Calculated properties

DFT (LDA) gives InAl3P3Sb (Pmm2) (biaxially strained by -3% in the (001) plane) a minimum optical phonon frequency ω_min at the Γ point (imaginary modes negative) of 58.00 1/cm.
DFT-r2SCAN predicts that C49 TiSi2 (Cmcm) has a lattice parameter a of 3.528 Å, a unit cell dimension b of 13.51 Å, a c of 3.564 Å, a mass density of 4.066 g/cm³, a mean NN distance of 2.489 Å and a shortest Ti–neighbor distance in the first coordination shell of 2.579 Å. Experiment gives TiSi2 (Cmcm) a density of 3.9 g/cm³ (C49). Experiment gives TiSi2 (Cmcm) a = 3.55, b = 13.49, c = 3.55 Å (film, X-ray diffraction, on the paper's own axes).
HSE03 predicts that Hf4N (Pm-3m) (-0.75% uniaxial strain along [001]) (remark: without LO-TO splitting) has an ω_max(Γ) of 495 1/cm.
DFT-r2SCAN gives HfV2C2N (P3m1) a mass density of 8.832 g/cm³, a mean NN distance of 2.124 Å, a lattice parameter a of 3.076 Å, a c of 7.306 Å and an average V-site bond length (6 nearest neighbors) of 2.128 Å.
DFT-r2SCAN gives Pt2FePd5 (I4/mmm) a mass density of 13.76 g/cm³, a mean NN distance of 2.749 Å, a lattice parameter a of 5.499 Å, a c of 7.810 Å, an average distance from Pd to its 12 nearest neighbors of 2.753 Å and an average distance from Fe to its 12 nearest neighbors of 2.753 Å.
LAK predicts that HfRh6Ga (P4/mmm) (remark: doubtful: it includes the strain energy of another functional's geometry) has a formation energy per atom of -0.51 eV/atom.
WC predicts that LaGdCo6B4 (P6/mmm) (remark: doubtful: it includes the strain energy of another functional's geometry) has an alloy formation enthalpy from the P6/mmm parent compounds GdCo3B2 and LaCo3B2 of 5.681 meV atom⁻¹.
DFT-r2SCAN predicts that BaGaAlS4 (P4/nbm) (remark: without LO-TO splitting) has an ω_max(Γ) of 480 1/cm.
PET-OMAD-S (machine-learned potential) gives CdTe a Tr(κ_L)/3 at room temperature of 7.025 W/(m·K) and an average lattice thermal conductivity of the isotopically pure crystal at room temperature of 7.197 W/(m·K). In experiments on CdTe (F-43m), the thermal conductivity is 7.5 W/(m K) (300 K).
TASK gives Ba3Ca4O7 (Immm) a calculated minimum direct energy gap of 3.720 eV.
DFT-PBEsol predicts that WAlO4 (C2/m) (remark: without LO-TO splitting) has an ω_max(Γ) of 874 1/cm.
DFT (LDA) predicts that RbMgSb (P4/nmm) has a Debye temperature Θ_D from the average sound velocity of 199.5 K.